Simulation summary

formula; symmetry; case; measured; method; remark; result
CoPtPd2Si4; Pm, No. 6; +2% uniaxial strain along [010]; -; DFT (PBEsol); -; "density of states within about 0.2 eV of the Fermi level 0.252 states/eV per atom; energy relative to the unstrained cell 1.385 meV/atom; uniaxial stress, positive in tension 1.741 GPa"
HfPtSi; Pnma, No. 62; -; -; DFT (PBEsol); -; energy of formation -1.18 eV/atom
Bi2InGaO6; P-6m2, No. 187; -; -; DFT (PBEsol); -; hole mass (harmonic mean over directions) 1.326 m_e
Sc2Zn2CP2; P-6m2, No. 187; -3.6% biaxial strain in the (0001) plane; -; PW91; -; density of states at the Fermi level 0.184 states/eV per atom
Co3NiGeSi3; R3, No. 146; -; -; SevenNet-l3i5 (machine-learned potential); -; lowest optical phonon at the zone centre (negative if imaginary) 145.5 cm⁻¹
FeSi-type RuSi; -; -; -; DFT (PBEsol); -; lowest optical phonon at the zone centre (negative if imaginary) 162.6 cm⁻¹
Na2ZnHfO4; C2/m, No. 12; +2.4% shear strain between [010] and [100]; -; r2SCAN meta-GGA; without LO-TO splitting; top optical phonon 620 cm-1
In2YAlN4; P3m1; -; -; HSE06@PBE; -; theoretical band gap 1.60 eV
chalcopyrite MgSiN2; -; -; MgSiN2 (wurtzite-type superstructure, orthorhombic, Pna21): band gap 5.6 eV (powder, X-ray absorption and emission spectroscopy); DFT (PBE); -; theoretical band gap 3.52 eV
GaAlAs2; Cm, No. 8; -; -; r2SCAN meta-GGA; -; mean distance from the As site to its 4 nearest neighbours 2.457 Å
ScPS4; I-4; -; -; r2SCAN meta-GGA; -; theoretical smallest direct gap 1.978 eV
AgO2; Cmcm, No. 63; -; -; PBE+D3(BJ); -; "density 6.440 g/cm³; mean distance to the nearest neighbour 2.029 Å; lattice constant a 3.066 Å; lattice constant b 10.31 Å; lattice constant c 4.563 Å; mean distance from the Ag site to its 4 nearest neighbours 2.030 Å"
Ni2PAs; P-6m2, No. 187; +3% biaxial strain in the (0001) plane; -; r2SCAN meta-GGA; -; density of states within about 0.2 eV of the Fermi level 0.509 states/eV per atom
CsCl-type PdIn; -; -; a = 3.246 Å (CsCl type); DFT (PBEsol); -; "mean distance to the nearest neighbour 2.813 Å; lattice constant a 3.248 Å; mean distance from the In site to its 8 nearest neighbours 2.813 Å"
In2Sc3N5; C2/m, No. 12; on the lattice of Y2Sc3N5; -; DFT (PBEsol); -; "mean distance to the nearest neighbour 2.268 Å; mean distance from the In site to its 6 nearest neighbours 2.353 Å"
Ti2CoCu; P4/mmm; -2% biaxial strain in the (100) plane; -; EAM (force field); -; "energy relative to the unstrained cell 0.965 meV/atom; mean in-plane stress, positive in tension -0.449 GPa"
rock-salt TiN; Fm-3m, No. 225; +3% biaxial strain in the (110) plane; -; PET-OMAD-S (machine-learned potential); without LO-TO splitting; top optical phonon 519 cm-1
Gd2GaAlO6; R-3, No. 148; -; -; DFT (PBE); -; volume 11.1 Å³/atom
galena (PbS); -; -; bulk modulus 59.3 GPa (galena, single crystal, 298 K, from single-crystal elastic constants); DFT (PBEsol); -; bulk modulus 61 GPa
CoPt; Pmma; -; CoPt (P4/mmm): formation enthalpy -25 kJ/mol (thermochemical compilation); DFT (PBEsol); -; energy of formation -0.07 eV/atom
In6GaP7; R3m, No. 160; -; -; SevenNet-0 (machine-learned potential); -; energy of formation -0.23 eV/atom
AgAuNi4Sn4; Pm; -2.4% uniaxial strain along [010]; -; DFT-LDA; -; "density of states within about 0.2 eV of the Fermi level 0.351 states/eV per atom; energy relative to the unstrained cell 3.488 meV/atom; uniaxial stress, positive in tension -2.974 GPa"
L11 NiCu; -; +1.5% uniaxial strain along [0001]; -; DFT (PBEsol); -; mean transverse strain -0.339 %
InAl5Sb6; Pmm2, No. 25; -; -; PET-MAD-S 1.6 (machine-learned potential); -; energy of formation -0.26 eV/atom